Simulation summary

Calculations on monoclinic Y2Zn3Al (Cm, No. 8) with HSE06 yield a V/N of 20.5 A^3/atom. Calculations on tetragonal Sc3CoIn2 (P4/mmm, No. 123) with HSE06 yield a V/N of 20.5 A^3/atom. Calculations on SnPS3 (R-3) (-2% uniaxial strain along [11-20]) with rVV10 yield a V/N of 24.6 A^3/atom. In the lab, unstrained SnPS3 (P21/c) shows a volume of 22.66 Å³/atom (diffraction). With HSE12s+SOC, we obtain for triclinic TaTiW8 (P-1, No. 2) a V/N of 15.9 A^3/atom. With r²SCAN, we obtain for tetragonal AlLa2Y (I-4m2, No. 119) a V/N of 29.7 A^3/atom. With PBEsol, we obtain for tetragonal BaRu2BP (I4mm, No. 107) a V/N of 18.2 A^3/atom. Calculations on monoclinic NbRh (P2/m, No. 10) with PET-OMat-S (machine-learned potential) yield a V/N of 16.0 A^3/atom. Experiment gives NbRh (P4/mmm) a volume of 15.38 Å³/atom (diffraction). With WC, we obtain for tetragonal PdPt7Si4 (I-42m, No. 121) a V/N of 15.4 A^3/atom. With rev-vdW-DF2, we obtain for hexagonal Mg4IrPtIn2 (P-6m2, No. 187) a V/N of 19.5 A^3/atom. With PBEsol, we obtain for tetragonal Ti3Mo3N4 (P4mm, No. 99) a V/N of 10.8 A^3/atom. Calculations on Re4S4Te3Se (R3m) with r²SCAN yield a V/N of 21.0 A^3/atom. Calculations on rhombohedral K3YI6 (R-3, No. 148) with r²SCAN yield a V/N of 48.0 A^3/atom. Calculations on tetragonal AlB2N3 (I-4m2, No. 119) (pressure: 1.5 GPa) with PBEsol yield a V/N of 7.2 A^3/atom. With PBEsol, we obtain for tetragonal SrRhAl4Si2 (P4/mmm, No. 123) a V/N of 18.1 A^3/atom. With PET-OMat-S (machine-learned potential), we obtain for TaRu2RhAl2 (P4mm) a V/N of 14.5 A^3/atom. With r²SCAN, we obtain for cubic Al2Zr2O7 (Fd-3m, No. 227) a V/N of 11.0 A^3/atom. With PET-MAD-S 1.6+D3(BJ) (machine-learned potential), we obtain for rhombohedral Ba3W2O9 (R-3m, No. 166) a V/N of 14.0 A^3/atom. Measurements on Ba3W2O9 (R-3c) find a volume of 14.77 Å³/atom (diffraction). With PBEsol, we obtain for tetragonal Mg2ScSn (P4/mmm, No. 123) a V/N of 21.2 A^3/atom. Calculations on orthorhombic titanium(IV) sulfide (Pca2_1, No. 29) with AM05 yield a V/N of 16.7 A^3/atom. Experiment gives TiS2 (C2/m) a volume of 39.12 Å³/atom (diffraction). Calculations on Ta4Rh3Au (I4/mmm) with HSE06 yield a V/N of 15.8 A^3/atom. With LDA, we obtain for tetragonal Li4OI2 (I4/mmm, No. 139) a V/N of 16.9 A^3/atom. With rVV10, we obtain for SnBr2 (C2/m) a V/N of 32.0 A^3/atom. With PBEsol+D3(BJ), we obtain for β-gallium(III) nitride (biaxial ε_∥ = -1.2%, (110) plane) a V/N of 11.0 A^3/atom. Measurements on unstrained GaN (P63mc) find a volume of 11.52 Å³/atom (diffraction). With r²SCAN, we obtain for rhombohedral YScIn2N4 (R-3m, No. 166) (pressure: 5 GPa) a V/N of 12.5 A^3/atom. Calculations on tetragonal BaIn2Ga2 (I4/mmm, No. 139) (biaxial ε_∥ = +2.4%, (110) plane) with HSE06 yield a V/N of 27.0 A^3/atom. Calculations on monoclinic Sn4PbGeSi2 (Cm, No. 8) (biaxial ε_∥ = +1.5%, (001) plane) with HSEsol yield a V/N of 29.5 A^3/atom. With vdW-DF3-opt1, we obtain for tetragonal zirconium monotelluride (P4/nmm, No. 129) a V/N of 24.5 A^3/atom. In experiments on ZrTe (P-6m2), the volume is 23.63 Å³/atom (diffraction). Calculations on tetragonal Au2InAg2Sb (P-4m2, No. 115) with HISS yield a V/N of 22.5 A^3/atom. With r2SCAN+rVV10, we obtain for orthorhombic PdB (Cmcm, No. 63) a V/N of 10.3 A^3/atom. With r²SCAN, we obtain for Ta2ZrAsP2 (Amm2) a V/N of 17.3 A^3/atom. Calculations on orthorhombic Pb2SnSe3 (Immm, No. 71) with PBEsol yield a V/N of 27.7 A^3/atom. Calculations on orthorhombic RbVTe3 (C222_1, No. 20) with PBEsol yield a V/N of 30.7 A^3/atom.